First-principles data

1. Cr2B3 (Cmcm): PBEsol ΔH$_f$ -0.48 eV/atom
2. Ti10Mn8FeCu (I4/mmm): r²SCAN (remark: doubtful: the cells may be in different spin or electronic states, so their differences needn't come from the stated change) ΔH$_f$ -0.09 eV/atom
3. Cs$_6$RbKAu$_4$P$_4$ (Cm): HSE06 calculated band-gap energy 1.28 eV
4. SnAu$_2$F$_8$ (P$\bar{1}$): LMBJ (remark: doubtful) direction-averaged hole mass m$_h$ (harmonic mean) 5.629 m_e
5. selenium dioxide (P2$_1$): LDA (remark: doubtful: it includes the strain energy of another functional's geometry) ΔH$_f$ -0.89 eV/atom [measured: SeO2 (P42/mbc): formation enthalpy -230 kJ/mol (298 K)]
6. zinc-blende indium antimonide, (110) plane strained biaxially by +1.6%, remaining dimensions unchanged: TPSS calculated band-gap energy 0.00 eV [measured: unstrained InSb (zinc blende, F-43m): band gap 0.24 eV]
7. TiCo2Al2 (R3m), -3% uniaxial strain along [0001]: PBEsol strain averaged over the two transverse directions 1.190 %
8. MnFe$_3$Ni$_{12}$ (P4/mmm), ε_[110] = +0.5%, uniaxial: PBEsol strain averaged over the two transverse directions -0.135 %
9. SrYAgSe$_3$ (Cmcm): PET-OMAD-S (machine-learned potential) ΔH$_f$ -1.53 eV/atom
10. Sr$_4$SO$_3$ (P$\bar{4}$3m): MACE-MPA-0 (machine-learned potential) average volume per atom 25.4 Å3/atom
11. MgTiRh$_4$Zn$_2$ (P4/mmm): PET-OMAD-S (machine-learned potential) (remark: without LO-TO splitting) highest Γ-point phonon frequency 324 1/cm
12. In$_2$GaPBi$_2$ (I$\bar{4}$m2), lattice parameters set to In$_2$GaPSb$_2$ values: r²SCAN average nearest-neighbour interatomic distance 2.624 Å, mean bond length between the Bi site and its 4 nearest neighbours 2.747 Å